DFT results

According to DFT (r2SCAN), Na2GeBr2Cl2 (space group #65) has a ΔEf of -1.48 eV atom⁻¹.
According to hybrid DFT (HSE06), FeLiO3 (space group #148) has a lattice parameter a of 4.808 Å, a c of 13.97 Å, a crystallographic density Dx of 3.945 g cm⁻³ and an average nearest-neighbor distance of 1.848 Å.
According to DFT (PBEsol), SrSF6 (space group C2) (on the lattice of BaSF6) has a lowest optical-branch frequency at the BZ center (negative for an imaginary mode) of 39.86 cm^-1, an ε∞ (isotropic average) of 2.255 and a n∞ (orientational average) of 1.502.
At the mBEEF level, TlMgLiF4 (space group #107) shows a conduction-band effective mass of 0.64 m0.
At the sX-LDA level, AuCaSb (space group #186) (+2.4% strain along [1-100], no Poisson relaxation) shows an electronic DOS in a window of about ±0.2 eV centered on the Fermi energy of 0.035 states/eV per atom.
At the hybrid DFT (HSE06) level, VWHfN3 (space group #44) shows a volume of 10.5 Å³ per atom.
At the DFT (PBEsol) level, H4CuO2Br2 (space group #12) (remark: not the ground state) shows a volume of 15.1 Å³ per atom.
According to SevenNet-0 (machine-learned potential), YNi4In (space group F-43m) has a lowest optical-branch frequency at the BZ center (negative for an imaginary mode) of 101.0 cm^-1.
At the r2SCAN+rVV10 level, Bi2RbTlS4 (space group #5) (same cell size and shape as CsRbBi2S4) shows a theoretical direct band gap of 1.748 eV.
At the DFT (r2SCAN) level, enargite-type copper thiophosphate (+1.6% (001) biaxial strain, out-of-plane dimension fixed) (remark: doubtful) shows an εs of 10.2.
At the PET-OMAD-S (machine-learned potential) level, CdSc2Si2 (space group #127) shows a bulk modulus B of 93 GPa.
At the DFT (r2SCAN) level, CaSrO2 (space group #123) shows a crystallographic density Dx of 4.223 g cm⁻³, an average nearest-neighbor distance of 2.502 Å, a lattice parameter a of 3.542 Å, a c of 5.005 Å and a min. NN distance for Ca of 2.502 Å.
According to hybrid DFT (HSE06), ZnRh3 (space group #123) has an electronic DOS in a window of about ±0.2 eV centered on the Fermi energy of 0.631 states/eV per atom.
In experiments on unstrained ZrO2 (P21/c), the volume is 11.74 Å³/atom (diffraction). At the rigid-ion Morse (force field) level, monoclinic ZrO2 (space group P21/c) (-2.4% uniaxial strain along [010]) shows a volume of 11.8 Å³ per atom.
In experiments on unstrained Sb2O3 (orthorhombic, Pccn), the optical gap is 3.3 eV. At the DD-RSH-CAM level, antimony(III) oxide (Sb2O3) (space group #14) (-3.6% (010) biaxial strain, out-of-plane dimension fixed) shows a theoretical direct band gap of 3.765 eV.
According to v2-sregTM, Ga2Cu2S5 (space group #164) (same cell size and shape as Mn2Ga2S5) (remark: doubtful) has an electronic DOS in a window of about ±0.2 eV centered on the Fermi energy of 0.505 states/eV per atom.
At the hybrid DFT (HSE06) level, Hg2SiGeTe2 (space group #6) shows an electronic DOS in a window of about ±0.4 eV centered on the Fermi energy of 0.252 states/eV per atom.
At the DFT (r2SCAN) level, InAl2Y6Zn3 (space group #71) shows a crystallographic density Dx of 5.256 g cm⁻³, an average nearest-neighbor distance of 3.095 Å, a lattice parameter a of 5.108 Å, a cell parameter along the b axis of 7.246 Å, a c of 15.34 Å and an average nearest-neighbor distance at the 8-coordinate Zn site of 3.132 Å.
According to SOGGA, CsBi2F7 (space group Cmmm) has a bulk modulus B of 50 GPa.
In the lab, unstrained BaRuO3 (R-3m) shows a volume of 13.78 Å³/atom (diffraction). At the DFT (PBEsol) level, 9R-barium ruthenate (uniaxial strain ∥ [0001]: -0.8%) shows a volume of 13.4 Å³ per atom.
At the MS-B86bl level, AcCsSeTe (space group #160) shows a volume of 43.7 Å³ per atom.
At the PET-OMAD-S (machine-learned potential) level, SrBaSeSO8 (space group #156) shows a volume of 17.6 Å³ per atom.
At the DFT (PBEsol) level, Cd6S3Se2Te (space group #12) shows a bulk modulus B of 72 GPa.
At the DFT (PBEsol) level, HgMgSe2 (space group #31) shows a lowest optical-branch frequency at the BZ center (negative for an imaginary mode) of 20.80 cm^-1.